We ran PBEsol barriers and modes in the five-frequency model on Ge impurity in Cu at 520 °C and +0.4 GPa (remark: positive pressure is hydrostatic tension) and found that its log10 impurity diffusivity [cm^2/s] is -13.79.
We ran PBE on PtZn (2 1 0) [Pm-3m, No. 221] and found that its work function Φ is 4.57 eV.
We ran r²SCAN-D4 on TON-type SiGeO4 with 2 CF2 bridges and found that its −ΔE_ads(H₂O) is 42.3 kJ mol⁻¹ and its ρ is 2.68 g/cc.
When Co₂P₃ [Cmc2₁, No. 36] (no spin) is calculated with r2SCAN, the ρ is 5.58 g/cc, the atomization energy per atom is 4.33 eV/atom and the N(EF) is 0.398 per eV per atom.
We ran PBE on LuNi4Sn [F-43m] and found that its volume per atom is 14.3 A^3/atom. In experiments on it, the volume is 14.18 Å³/atom (diffraction).
When NaInSnO₄ [Pnma, No. 62] is calculated with HSE06, the theoretical bandgap energy is 2.82 eV.
We ran HSE06 on SiNF [R-3m] and found that its theoretical bandgap energy is 6.74 eV.
When V₃Zn₂Ga₂Al₅ [P4mm, No. 99] is calculated with r2SCAN, the E_f is -0.27 eV/atom.
When PbV₆S₈ [P1, No. 1] is calculated with r2SCAN, the largest atom-resolved magnetic moment is 1.85 Bohr magnetons, the magnetization is 0.00 T, the absolute DOS spin polarization at EF is 0.0 % and the E(lowest non-FM order) − E(FM) is -279 meV per magnetic atom.
We ran PBE on a surface with HO–Si(NH)–CH₂–Si–NH₂ dimers and found that its destabilization energy from strain and crowding is 1.38 eV per dimer.
When KPd₃Si (1 0 0) [Pm-3m, No. 221] is calculated with r²SCAN+rVV10, the surface energy σ is 0.50 J/m2.
We ran PBEsol on Cu: the Cu(111) surface with 1 Cl, 2 O and 1 H added, structure adae8d and found that its ΔE vs. initial structure is -0.84 eV.
When Hf₂IrGa₈ [P4/mmm, No. 123] is calculated with r2SCAN, the theoretical bandgap energy is 0.00 eV.
We ran r²SCAN+rVV10 on CuInSeS [I2₁2₁2₁, No. 24] and found that its net magnetization is 0.00 Bohr magnetons per atom.
We ran PBE on CsCl-type cobalt monoaluminide (1 1 1) (no spin) and found that its work function Φ is 4.57 eV.
We ran RPBE on Rh₄Ga₅ (0 1 0) [C2/m, No. 12] and found that its activation barrier Ea for dissociating gaseous CO₂ on the surface, calculated with the RPBE functional is 0.92 eV, its ETS for CO₂ dissociation in RPBE is 0.92 eV and its final-state energy EFS for CO₂ dissociation (adjacent fragments, RPBE) is 0.24 eV.